First-principles data

At the GFN1-xTB (tight binding) level, white tin (Sn) (remark: without LO-TO splitting) shows a maximum zone-center phonon frequency (no LO-TO splitting) of 209 cm-1. As measured, it has a highest zone-centre phonon of 126.6 cm⁻¹ (β-Sn, Γ5 mode, zero-pressure value of fit to pressure data, Raman spectroscopy).
At the optB88-vdW level, wurtzite GaN (space group P6₃mc) (-1.2% strain applied along the [11̄00] axis) shows a lowest q = 0 optical phonon frequency ν_opt (minus sign if imaginary) of 128.7 cm-1.
At the PET-OMAD-S (machine-learned potential) level, Sc₂CH₂ (space group I4̄m2) shows a volume per atom of 16.9 Å3/atom.
According to optB86b-vdW, Bi₅SbTe₆ (space group P3m1) (remark: doubtful: it includes the strain energy of another functional's geometry) has a formation energy per atom of -0.17 eV per atom.
At the r²SCAN level, K₂AgCrF₆ (space group Fm3̄m) shows a largest local spin magnetic moment μ_spin of 2.880 μ_B.
According to r²SCAN, Sc₂Si₂O₇ (space group P2₁/m) (remark: without LO-TO splitting) has a maximum zone-center phonon frequency (no LO-TO splitting) of 1066 cm-1.
At the Stillinger-Weber (force field) level, HgS (space group P63mc) shows a volume per atom of 25.1 Å3/atom. Measurements on HgS (F-43m) find a volume of 25.05 Å³/atom (diffraction).
According to PET-MAD-S 1.6+D3(BJ) (machine-learned potential), CuAu-ordered Ga₀.₅Al₀.₅N (space group P4̄m2) has a volume per atom of 10.8 Å3/atom.